DFT results

Within DFT (PBEsol), hexagonal close-packed Y (under an applied pressure of 2 GPa) is found to have a DOS within ~0.2 eV of EF of 1.904 states/eV per atom, a Fermi velocity averaged over the Fermi surface of 2.608 10⁵ m/s, a shear modulus (VRH average) of 26.86 GPa, a VRH Young's modulus of 67.76 GPa, a second-order elastic constant C11 of 80.56 GPa and a second-order elastic constant C12 of 26.83 GPa. As measured, Y (P63/mmc) at ambient pressure has a Young's modulus of 63.5 GPa (CRC handbook value), a C11 of 77.9 GPa (295 K, measured values compiled by Hearmon) and a C12 of 29.2 GPa (295 K, measured values compiled by Hearmon). As measured, Y (hcp, P63/mmc) at ambient pressure has a shear modulus of 25.8 GPa.